Ba<sub>2</sub>Zr<sub>2</sub>Co<sub>3</sub>O<sub>8</sub> (space group I4/mmm) by DFT-PBE => net moment 0.25 μB/atom
Ni4 P2 Tb1 (space group P4₂/mnm) by DFT-PBE => lattice constant a 7.089 Å, lattice constant c 3.613 Å
Al<sub>2</sub>AsBi (space group P3m1) by DFT-PBE => bulk modulus 50 GPa
rock-salt GaP by DFT-PBEsol => volume 16.5 Å³/atom; vs observed: GaP (F-43m): volume = 20.24 Å³/atom (diffraction)